Calculated properties

sulvanite-type NbCu3Te4 by r²SCANh (remark: without LO-TO splitting) => highest Γ-point phonon frequency 267 cm⁻¹
magnesium aluminum titanium nitride (MgAl2TiN4) [Pmn2_1] by r²SCAN (remark: without LO-TO splitting) => highest Γ-point phonon frequency 803 cm⁻¹
beta-copper pyrovanadate [C2/c] by r²SCAN+U (remark: without LO-TO splitting) => highest Γ-point phonon frequency 986 cm⁻¹
Ti2HfGeO8 [C2] by r²SCAN (remark: without LO-TO splitting) => highest Γ-point phonon frequency 830 cm⁻¹
indium thorium nitride (InTh3N5) [P4/ncc] by r²SCANh (remark: without LO-TO splitting) => highest Γ-point phonon frequency 722 cm⁻¹
GaVO4 [C2/m] by r²SCAN+U (remark: without LO-TO splitting) => highest Γ-point phonon frequency 991 cm⁻¹
ordered Hf0.5Ti0.5O2 [I4_1md] by PBE0 (remark: without LO-TO splitting) => highest Γ-point phonon frequency 823 cm⁻¹
TiSb2O5 [P21/m] by HSE06 (remark: without LO-TO splitting) => highest Γ-point phonon frequency 940 cm⁻¹
Ba3Si6O6C3N10 [P3] by PBE0 (remark: without LO-TO splitting) => highest Γ-point phonon frequency 2274 cm⁻¹
HgTi2O5 [P-1] by r²SCANh (remark: without LO-TO splitting) => highest Γ-point phonon frequency 884 cm⁻¹
hexagonal yttrium orthoaluminate by r²SCAN (remark: without LO-TO splitting) => highest Γ-point phonon frequency 873 cm⁻¹
wurtzite beryllium oxide [P6_3mc] by r²SCAN (remark: without LO-TO splitting) => highest Γ-point phonon frequency 897 cm⁻¹ [experimental value: highest zone-centre phonon 1097 cm⁻¹ (bromellite, Raman)]
Bi2O5Te [C2] by r²SCAN+rVV10 (remark: without LO-TO splitting) => highest Γ-point phonon frequency 765 cm⁻¹ [experimental value: Bi2O5Te (Aem2): highest zone-centre phonon 762 cm⁻¹ (nanostructure, 20 nm, Raman)]
barium titanium oxide (Ba3TiO5) [Amm2] by r²SCAN (remark: without LO-TO splitting) => highest Γ-point phonon frequency 545 cm⁻¹
calcium perrhenate [P2_13] by r²SCAN (remark: without LO-TO splitting) => highest Γ-point phonon frequency 1037 cm⁻¹
bismuth cadmium telluride (Bi2CdTe4) [R-3m] by r²SCAN+rVV10 (remark: without LO-TO splitting) => highest Γ-point phonon frequency 146 cm⁻¹
LiLu2O5B [Pbam] by HSE06 (remark: without LO-TO splitting) => highest Γ-point phonon frequency 1456 cm⁻¹
hafnium monosilicide [F-43m] by HSEsol (remark: without LO-TO splitting) => highest Γ-point phonon frequency 309 cm⁻¹
chalcopyrite cadmium silicon arsenide by r²SCAN (remark: without LO-TO splitting) => highest Γ-point phonon frequency 386 cm⁻¹
chromium tungsten oxide (CrWO5) [P4/n] by r²SCAN+U (remark: without LO-TO splitting) => highest Γ-point phonon frequency 962 cm⁻¹
silver gold bromide (AgAuBr2) [C2/m] by HSEsol (remark: without LO-TO splitting) => highest Γ-point phonon frequency 239 cm⁻¹
tetragonal zinc orthotitanate by B3LYP (remark: without LO-TO splitting) => highest Γ-point phonon frequency 710 cm⁻¹ [experimental value: Zn2TiO4 (alloy, Fd-3m): highest zone-centre phonon 721 cm⁻¹ (295 K, polarized Raman)]
MoB2O6 [C2] by HSE06 (remark: without LO-TO splitting) => highest Γ-point phonon frequency 1485 cm⁻¹
Pb4PoTe3 [Pm-3m] by r²SCAN+rVV10 (remark: without LO-TO splitting) => highest Γ-point phonon frequency 75 cm⁻¹
CaSr3B8O16 [P-1] by r²SCAN (remark: without LO-TO splitting) => highest Γ-point phonon frequency 1438 cm⁻¹
Hg8ZrTi7O24 [R3] by r²SCANh (remark: without LO-TO splitting) => highest Γ-point phonon frequency 814 cm⁻¹
Ba2HgB2O6 [Pnnm] by r²SCAN0 (remark: without LO-TO splitting) => highest Γ-point phonon frequency 1450 cm⁻¹
Cr4Ti5GeO18 [P1] by r²SCAN+U (remark: without LO-TO splitting) => highest Γ-point phonon frequency 798 cm⁻¹
titanium tantalum vanadium oxide (Ti2Ta3V3O16) [P1] by r²SCAN (remark: without LO-TO splitting) => highest Γ-point phonon frequency 850 cm⁻¹
gadolinium cuprate [I4/mmm] by r²SCAN+U (remark: without LO-TO splitting) => highest Γ-point phonon frequency 562 cm⁻¹ [experimental value: highest zone-centre phonon 545 cm⁻¹ (single crystal, 300 K, infrared reflectance)]
silver iridium sulfide (AgIrS2) [R3m] by HSE06 (remark: without LO-TO splitting) => highest Γ-point phonon frequency 401 cm⁻¹
K2CdGeSe4 [I-42m] by r²SCANh (remark: without LO-TO splitting) => highest Γ-point phonon frequency 279 cm⁻¹